First-principles data

compound  symmetry  functional  remark  calculated VBM–CBM gap [eV]  measured
Mo3Se3I  R-3  r2SCAN+rVV10  -  0.00  -
GaTiTaO6  P42nm  HSE06  -  3.56  -
RbCuHfSe3  #11  HSE06  -  1.16  RbCuHfSe3 (Cmcm): band gap 1.2 eV (powder, diffuse reflectance)
Zr2(AsO4)2(SO4)  Pc  HSE06  -  6.39  -
CdZnTe2  #122  HSE06  -  1.85  -
MgBe2Te3  #9  DD-r2SCANH with spin-orbit coupling  -  2.91  -
corundum-type Mg4Nb2O9  -  G0W0 with spin-orbit coupling  -  6.07  -
zinc-blende cadmium selenide  -  HSE06  -  1.52  band gap 1.7 eV (zincblende, 300 K)
Hf2TcAl  #225  r2SCAN  -  0.00  -
Rb2NdP5O15  #9  r2SCAN  4f levels left out  6.06  -
zinc orthotitanate (Zn2TiO4)  #74  r2SCAN  -  1.86  Zn2TiO4 (cubic inverse spinel, Fd-3m): optical gap 3.44 eV (direct Tauc plot, phase assigned within multiphase powder, diffuse reflectance Tauc plot)
SiSe  Cmcm  B3LYP  -  1.41  -
ScTe5  #63  r2SCAN+rVV10  -  0.00  -
barium cadmium tantalate (Ba3CdTa2O9)  #164  r2SCANh  -  4.96  -
BaS3  Aea2  HSE06  -  2.11  BaS3 (P-421m): band gap 2.51 eV (nanostructure, diffuse reflectance)
Ca3CdS4  #215  HSE06  -  3.63  -
HgCd2Zn2Se5  #119  HSE06  -  1.23  -
Bi12GaO20  I23  r2SCAN  -  0.00  -
sodium sulphate-V  -  r2SCAN  -  6.00  -
Cu2InBSe4  #82  r2SCAN  -  0.95  -
Ag4W5O17  P-1  HSE06  -  3.63  -
Ti3Ru4Si  #123  r2SCAN  -  0.00  -
BaCuSiTe3  #7  DD-r2SCANH with spin-orbit coupling  -  2.30  BaCuSiTe3 (monoclinic): band gap 1.65 eV
Gd2RhAl6Si4  R-3m  r2SCAN  -  0.00  -